r2SCAN+rVV10 gives GeF4 (tetrafluorogermane) (I-43m) (under an applied pressure of 3 GPa) a mean atomic volume of 13 Å3/atom. When GeF4 (I-43m) at ambient pressure is measured, the volume is 16.50 Å³/atom (diffraction).
DFT-PBEsol predicts that Hg2Zn2Se3Te (C2) has a mean atomic volume of 27 Å3/atom.
DFT-r2SCAN gives LaCo3Pd2 (Cmmm) (-2% uniaxial strain along [010]) a mean atomic volume of 16 Å3/atom.
r2SCAN+D3(BJ) gives Sn3PtS6Se2 (P3m1) a mean atomic volume of 23 Å3/atom.
PET-OMAD-S (machine-learned potential) predicts that K4IBrCl2F4 (Amm2) (under biaxial strain of -3% in the (001) plane) has a mean atomic volume of 23 Å3/atom.
MS2 gives NaCaCdBi (F-43m) a mean atomic volume of 28 Å3/atom.
r2SCAN-L gives Mg2Cd4S3Se3 (P3m1) (at 1.5 GPa) a mean atomic volume of 26 Å3/atom.
DFT-PBEsol predicts that intermetallic Fe2Pt (Fd-3m) has a mean atomic volume of 12 Å3/atom.
MACE-MPA-0 (machine-learned potential) predicts that intermetallic Ba2SrNa (F-43m) has a mean atomic volume of 56 Å3/atom.
HSE12s+SOC predicts that intermetallic Mg3Ir2RhAl3 (P-62m) has a mean atomic volume of 15 Å3/atom.
r2SCAN+D3(BJ) gives SnPtS4 (P3m1) (1 + 1 superlattice) a mean atomic volume of 21 Å3/atom.
DFT-r2SCAN gives LaBi2O4Br (P4/mmm) (+1.6% uniaxial strain along [100]) a mean atomic volume of 19 Å3/atom.
PET-OMAD-S (machine-learned potential) gives K2PdBr4 (I4/mmm) a mean atomic volume of 33 Å3/atom. Experimentally, K2PdBr4 (P4/mmm) has a volume of 33.79 Å³/atom (diffraction).
DFT (LDA) predicts that MgTl2SiSe4 (I-42m) has a mean atomic volume of 25 Å3/atom.
DFT-r2SCAN gives potassium tin hafnium selenide (K2SnHfSe4) (P2/m) a mean atomic volume of 28 Å3/atom.
AM05 gives Cd3HgS2Te2 (P3m1) (+1% uniaxial strain along [0001]) a mean atomic volume of 30 Å3/atom.
mBEEF gives intermetallic WPdNi4 (F-43m) a mean atomic volume of 12 Å3/atom.
PET-OMat-S (machine-learned potential) gives intermetallic Hf2Ta2Al3 (P6/mmm) a mean atomic volume of 18 Å3/atom.
DFT-HSE06 gives Ca2MgNBi (P4/mmm) a mean atomic volume of 21 Å3/atom.
r2SCAN+rVV10+SOC gives thallium copper oxide (TlCu3O2) (P2) (under an applied pressure of 20 GPa) a mean atomic volume of 12 Å3/atom.
BEEF-vdW gives LuNiCuZn (R3m) a mean atomic volume of 17 Å3/atom.
DFT-r2SCAN gives Sc2O3 (scandium(III) oxide) (R-3c) a mean atomic volume of 12 Å3/atom. Measurements on Sc2O3 (Ia-3) find a volume of 11.92 Å³/atom (diffraction).
DFT-r2SCAN predicts that Zn4S3Se (P3m1) has a mean atomic volume of 20 Å3/atom.
DFT-HSE06 predicts that Y2SbTe (R-3m) has a mean atomic volume of 29 Å3/atom.